First-principles data

Ca2Pd3AuIn2 in P3m1
functional: r2SCAN
average volume per atom: 20.9 Å³/atom

RbUF5 in P2_1/c
functional: r2SCAN+U
average volume per atom: 16.4 Å³/atom
lab value: volume 16.43 Å³/atom (295 K, diffraction)

BaSr2GaO in P4/mmm
functional: r2SCAN+rVV10
average volume per atom: 28.2 Å³/atom

Pt6AlSn in P4/mmm
functional: r2SCAN
average volume per atom: 15.5 Å³/atom